Computed values

Ti substituting for In in wolframite-type InVO4 (P2/c) (1 in 4) was studied in HSE06, where its lattice constant a equals 4.643 Å, its lattice constant b equals 5.656 Å, its lattice constant c equals 4.901 Å, its mean distance from the doped site to its 6 nearest neighbours equals 2.016 Å and its change in volume per atom equals -1.661 %.
The (010) surface of Ti2WCo3Ge3 (Amm2) (5.2 Å film) was studied in PBEsol+DMFT, where its largest lasting moment of a d shell in the paramagnet equals 0.485 μB, its largest instantaneous moment of a d shell equals 1.634 μB and its mass enhancement of the quasiparticles equals 1.637.
Co substituting for Al in Ca3Al3Si2NbO14 (P321) (1 in 6) was studied in r2SCAN, where its net spin moment of the cell equals 4 μB and its largest spin moment on one atom equals 2.945 μB.
Within PBEsol, YSc2Al3N6 (P2/m, #10) is found to have an electron effective mass of 0.26 m_e.
The neutral lanthanum vacancy (next to 1 As, 2 Bi and 3 Se) in La4BiAsSe2 (P2/m, #10) (32-atom cell, from the pure elements) was studied in HSE06 (remark: doubtful: it includes the strain energy of another functional's geometry), where its formation energy equals 2.87 eV.
Within r2SCAN, neutral hafnium on the molybdenum site in Hf2MoPd (Fm-3m, #225) (32-atom cell) is found to have a mean outward shift of the defect site's first shell of neighbours of 0.071 Å and a largest shift of a host atom of 0.071 Å.
Pt2Ni8Ga (C2/m, #12) was studied in PBEsol (remark: without LO-TO splitting), where its highest zone-center phonon equals 268 cm-1.
vacancy-ordered double perovskite K2TiCl6(111) surface (Fm-3m, #225) (11.2 Å film) was studied in HSE06, where its electron affinity equals 4.11 eV.
CaIrNiP2(100) surface (I-4m2, #119) (3.9 Å film) was studied in LDA, where its density of states within about 0.2 eV of the Fermi level equals 0.667 states/eV per atom.
Experiment gives LaTaN2O (alloy, Imma) a band gap of 2.0 eV (optical measurement). Within HSE06, LaTaN2O (P2_1/m, #11) is found to have a calculated smallest direct gap of 3.810 eV.
Pt2Ni (I4/mmm, #139) was studied in HSE06, where its calculated band gap equals 0.00 eV.
Within HSE06, substitutional mercury on the indium site in wolframite InTaO4 (P2/c, #13) (1 in 8) is found to have a calculated widest gap near the Fermi level of 3.657 eV, a calculated gap between filled and empty levels of 1.030 eV, a net spin moment of the cell of 1 μB and a largest spin moment on one atom of 0.263 μB.
Substitutional molybdenum on the tungsten site (site 4 of 4) in NbW7 (P4/mmm, #123) (1 in 28) was studied in HSE06, where its substitution energy equals -0.04 eV.
Within OFR2, SrCa5Ag6 (P2/m, #10) is found to have a density of states within about 0.4 eV of the Fermi level of 0.681 states/eV per atom.
NbCo2Ni2Ag (Imm2, #44) was studied in LDA, where its density of states within about 0.4 eV of the Fermi level equals 1.045 states/eV per atom, its spin polarisation near the Fermi level equals -11.93 % and its largest spin moment on one atom equals 0.257 μB.
Within r²SCAN+SOC, La2AsTe(11-20) surface (R-3m, #166) (11.0 Å film) is found to have a density of states within about 0.2 eV of the Fermi level of 0.459 states/eV per atom.
The (100) surface of SrRh2SiAs (I4mm) (8.2 Å film) was studied in HSE06, where its work function equals 3.94 eV.
Bi2Sb4SeTe8 (Cm, #8) was studied in r²SCAN+D3(BJ), where its calculated smallest direct gap equals 0.500 eV.
Within r²SCAN+SOC, NbW2Mo8(100) surface (C2/m, #12) (11.2 Å film) (remark: doubtful: it includes the strain energy of another functional's geometry) is found to have a surface energy of 3.71 J/m2.
HfZrTi2N4 (P4/mmm, #123) was studied in SCAN+rVV10, where its density of states within about 0.4 eV of the Fermi level equals 0.425 states/eV per atom.
Within SevenNet-l3i5 (machine-learned potential), CeRuSn(001) surface (C2/m, #12) (14.4 Å film) is found to have a surface energy of 0.93 J/m2.
A neutral Ga vacancy (site 2 of 8) in Ga8P5As3 (P3m1) (48-atom cell) was studied in r²SCAN+rVV10, where its calculated gap between filled and empty levels equals 0.000 eV.
Within r2SCAN, Cu8Zn4Sn4CSe15 (Cm) is found to have a lattice constant a of 24.18 Å, a lattice constant b of 7.890 Å and a lattice constant c of 7.926 Å.
Substitutional germanium on the aluminum site (site 4 of 4) in CaMg3Al8 (P3m1, #156) (1 in 24) was studied in r2SCAN, where its substitution energy equals 0.06 eV.
Within PET-MAD-S 1.6 (machine-learned potential), La2AgSi (P21/m) is found to have a formation energy of -0.54 eV/atom.
Within HSE06, PbTi2O5(100) surface (Pmmn, #59) (9.3 Å film) is found to have a calculated band gap of 4.07 eV.
Within SevenNet-0+D3(BJ) (machine-learned potential), BaSn2O3 (Imma) (remark: doubtful: it relaxed to a cell whose proportions differ from the given one's by over 8%) is found to have a volume of 22.7 Å³/atom.
Within PET-OMat-S (machine-learned potential), substitutional iron on the cobalt site in LaRh2CoB (P2/m, #10) (1 in 6) is found to have a substitution energy of 0.51 eV.
Within SCAN+rVV10, Sc2InN (R-3m) is found to have a density of states within about 0.4 eV of the Fermi level of 0.464 states/eV per atom.
Hf4TiN5 (I4/m, #87) was studied in SevenNet-l3i5 (machine-learned potential), where its elastic constant C44 equals 94.23 GPa, its Poisson's ratio (Hill average) equals 0.302, its longitudinal speed of sound in a polycrystal equals 5.842 km/s, its transverse speed of sound in a polycrystal equals 3.112 km/s and its elastic Debye temperature equals 460.7 K.
V6Mo(100) surface (C2/m, #12) (8.9 Å film) was studied in r2SCAN, where its density of states within about 0.2 eV of the Fermi level equals 1.310 states/eV per atom.
LiMgInO3(010) surface (Imm2, #44) (8.6 Å film) was studied in HSE06, where its calculated smallest direct gap equals 3.749 eV.